DFT results

crystal & space group & system & method & remark & atomic volume [Å3/atom] & experiment \\
\hline
monoclinic SnGeSSe & P21/m, #11 & biaxial ε∥ = -1%, (001) plane & r2SCAN+rVV10 & - & 24 & - \\
orthorhombic In4AuPdSr2 & Amm2, #38 & - & DFT-HSE06 & - & 25 & - \\
Au3Ni5 & I-4m2 & spins ferromagnetic & DFT-PBEsol & - & 13 & - \\
Lu6IrTeSe & P-62c & - & DFT-r2SCAN & - & 24 & - \\
tetragonal WGe2 & I4/mmm, #139 & biaxial ε∥ = +1.2%, (110) plane & DFT-HSE06 & - & 15 & - \\
1T-TiSe2 & P-3m1 & - & rev-vdW-DF2 & - & 22 & volume 21.60 Å³/atom (diffraction) \\
orthorhombic TiAg2K2S4 & C222, #21 & C222-type order, 100% pairs of dissimilar atoms & DFT-r2SCAN & - & 25 & - \\
tetragonal Zn4CdO5 & I4/mmm, #139 & biaxial ε∥ = -1%, (001) plane & MACE-MPA-0 (machine-learned potential) & - & 11 & - \\
dimorphite (As4S3) & Pnma, #62 & - & rev-vdW-DF2 & - & 26 & volume 26.08 Å³/atom (diffraction) \\
tetragonal CoVGe & I4mm, #107 & - & DFT (LDA) & - & 12 & - \\
tetragonal Al4Pd3AgCa2 & P-4m2, #115 & - & DFT-PBEsol & - & 19 & - \\
monoclinic C & C2/m, #12 & [100] axis strained uniaxially by +1% & MACE-MPA-0 (machine-learned potential) & - & 6 & unstrained C (Fd-3m): volume 5.67 Å³/atom (313 K, diffraction) \\
orthorhombic Ga2Pd2PtLa & Cmmm, #65 & biaxial ε∥ = -1.2%, (010) plane & PET-OMat-S (machine-learned potential) & - & 18 & - \\
hexagonal AlPdLa & P-6m2, #187 & - & AM05 & - & 23 & - \\
triclinic C20H16Cl4Cu4P4 & P-1, #2 & - & HSE06+D3(BJ) & - & 12 & - \\
monoclinic Ru2Bi3ScO9 & C2/m, #12 & under 5 GPa pressure & DFT-r2SCAN & - & 13 & - \\
tetragonal BiFeCu & P4/nmm, #129 & - & DFT (LDA) & - & 16 & - \\
orthorhombic Ga2Ba3Ge2 & Immm, #71 & biaxial ε∥ = -1.2%, (001) plane & MACE-MPA-0 (machine-learned potential) & - & 31 & - \\
tetragonal CuAg9 & P4/m, #83 & biaxial ε∥ = -1.5%, (100) plane & GFN1-xTB (tight binding) & - & 18 & - \\
trigonal CuBaSeO6 & P312, #149 & - & GAM & - & 14 & - \\
HfTiNi2Cu2In2 & I-4 & - & MACE-MPA-0 (machine-learned potential) & - & 16 & - \\
rhombohedral Mg3Cd4S2Se5 & R3m, #160 & biaxial ε∥ = +1.2%, (11-20) plane & DFT-r2SCAN & - & 21 & - \\
monoclinic Si2GeC3 & Cm, #8 & biaxial ε∥ = +1.6%, (100) plane & DFT-r2SCAN & - & 11 & - \\
rhombohedral CuSiBiS & R3m, #160 & - & DFT-HSE06 & - & 23 & - \\
tetragonal ScCaSb2 & I4/mmm, #139 & - & DFT-r2SCAN & - & 29 & - \\
rhombohedral Ni9GdMg2 & R-3m, #166 & - & DFT-PBEsol & - & 13 & - \\
orthorhombic Ga4BaO7 & Pmn21, #31 & - & DFT-r2SCAN & - & 14 & - \\
BaMoPO6 & P-31c & - & PET-OMat-S (machine-learned potential) & - & 14 & - \\
hexagonal Co2Ge & - & - & AM05 & - & 11 & - \\
orthorhombic SnPb2S3 & Pmmn, #59 & biaxial ε∥ = -1%, (001) plane & DFT-PBEsol & - & 25 & - \\
cubic CoIr & Pm-3m, #221 & - & DFT-r2SCAN & not the ground state & 13 & - \\
C4H5NO4Se & P-1 & +0.8% uniaxial strain along [010] & HSE06+D3(BJ) & - & 11 & - \\